Simulation summary

DFT (LDA) predicts that orthorhombic AlCu2Pt2Co in Fmm2 (at 6 GPa) has a magnetic moment of 0.14 μB per atom. PET-OMat-S (machine-learned potential) predicts that orthorhombic Sn4PdCa in Cmcm has a shear modulus (Hill average) of 6.09 GPa, a Young's modulus (Hill average) of 17.60 GPa, a Poisson's ratio (Hill average) of 0.445, a longitudinal speed of sound in a polycrystal of 3.022 km/s, a transverse speed of sound in a polycrystal of 0.953 km/s and an elastic Debye temperature of 109.6 K. DFT (PBEsol) gives tetragonal ZnCdS2 in P-4m2 (+1.6% biaxial strain in the (110) plane) a strain normal to the (110) plane of -2.240 %. DFT (r2SCAN) gives trigonal Tl2NiF6 in P-3m1 an elastic constant C33 of 44.10 GPa and an elastic constant C44 of 11.43 GPa. DFT (r2SCAN) gives hexagonal In3AuPt2Y3 in P-62m a volume of 22.0 Å³ per atom. GW (G0W0 from PBE) predicts that trigonal ScGaCu2O4 in P-3m1 has a computed band gap of 2.21 eV. DFT (PBEsol) predicts that monoclinic Ru2La3Ge3 in C2/m has a volume of 22.5 Å³ per atom. OFR2 predicts that orthorhombic Fe6CoW in Fmmm (remark: doubtful: it includes the strain energy of another functional's geometry) has a formation energy of 0.19 eV per atom. r2SCAN+rVV10 predicts that CoPtF6 in P-31c (remark: doubtful) has an electron effective mass of 2.00 electron masses. PET-MAD-S 1.6 (machine-learned potential) gives tetragonal Al5Sc4Mg in P4/mmm (+3% biaxial strain in the (001) plane) a volume of 19.2 Å³ per atom. DFT (r2SCAN) gives tetragonal Zn2SiTe4 in I-42m (remark: without LO-TO splitting) a highest zone-center phonon of 355 cm⁻¹. PET-OMAD-S (machine-learned potential) predicts that Ti4PtGa in I422 has a volume of 16.2 Å³ per atom. PET-OMat-S (machine-learned potential) gives YNi2Sb in P63/mmc a volume of 17.7 Å³ per atom. PET-MAD-S 1.6 (machine-learned potential) gives tetragonal Sn2NbTaY2 in P-4m2 (+1.5% shear strain between [110] and [001]) an energy relative to the unstrained cell of 0.668 meV/atom and a shear stress of 0.625 GPa. PET-OMat-S (machine-learned potential) predicts that trigonal Sn4CuAuCo2 in P-3m1 has a volume of 19.0 Å³ per atom. hybrid DFT (HSE06) predicts that Be8ZrTa3 in Fmmm has a computed band gap of 0.00 eV. MACE-MPA-0+D3(BJ) (machine-learned potential) gives tetragonal Pb3SnK4Br12 in I4/m a formation energy of -1.48 eV per atom. hybrid DFT (HSE06) gives monoclinic Cu4NaRbCl4I2 in Pm a density of 3.816 g/cm³, a mean distance to the nearest neighbour of 2.521 Å, a lattice constant a of 7.341 Å, a lattice constant b of 5.407 Å, a lattice constant c of 8.877 Å and a β of the conventional cell of 110.6 °. EAM (force field) predicts that rhombohedral Cu3WTi3 in R3m (remark: without LO-TO splitting) has a highest zone-center phonon of 272 cm⁻¹. PET-MAD-S 1.6 (machine-learned potential) gives tetragonal Pt6TiZn in P4/mmm a volume of 14.9 Å³ per atom. rev-vdW-DF2 gives monoclinic BiSeBr in P2_1/m a computed smallest direct gap of 1.364 eV. Experiment gives BiSeBr (Pnma) a smallest direct gap of 1.54 eV (film, room-temperature photoluminescence peak). DFT (r2SCAN) gives monoclinic In2MnS2Se2 in C2 (spins parallel) a volume of 26.7 Å³ per atom. TPSS predicts that HfGa2-type Al2Ti (+3% biaxial strain in the (001) plane, other dimensions held) has a density of states within about 0.4 eV of the Fermi level of 0.482 states/eV per atom. DFT (LDA) predicts that hexagonal SnFe3Se2 in P6_3/mmc has an orbital moment of the most magnetic element of 0.062 μB and a Poisson's ratio (Hill average) of 0.319.